First-principles data

HSE06@PBE predicts that ZnTe in P6_3mc, hexagonal has a computed band gap of 2.24 eV. In the lab, ZnTe (F-43m) shows a band gap of 2.39 eV (2 K).
rVV10 predicts that AlBNAs in P3m1, trigonal (remark: doubtful: it includes the strain energy of another functional's geometry) has a formation enthalpy of 0.06 eV atom⁻¹.
MACE-MPA-0 (machine-learned potential) gives Mo2PtNi in P2/m, monoclinic a G_H of 68.78 GPa, a modulus of elasticity (Hill average) of 187.7 GPa, a Poisson's ratio (Voigt–Reuss–Hill average) of 0.364, a longitudinal sound speed in the polycrystalline material of 5.031 km s⁻¹, a transverse wave speed c_T in a polycrystalline solid of 2.324 km s⁻¹ and a Debye temperature derived from elastic moduli of 319.4 K.
DFT (LDA) predicts that HfTi3N2 in Amm2, orthorhombic (ε_[010] = +1%, uniaxial) has a computed band gap of 0.00 eV.
DFT-PBE predicts that TiTaC2 in P2/m, monoclinic has a computed band gap of 0.00 eV.
r2SCAN+rVV10+SOC predicts that an ultrathin sheet of MoSe2 has a formation enthalpy of -0.68 eV atom⁻¹.
r2SCAN+rVV10 gives ScHO2 in Cmc2_1, orthorhombic (at 2 GPa) (remark: doubtful) a directionally averaged hole effective mass (harmonic mean) of 1.063 m₀.
DFT-PBE gives PrNi2Sb2 in I4/mmm, tetragonal (at 1.5 GPa) (remark: not the ground state) a V/N of 20.2 Å^3/atom.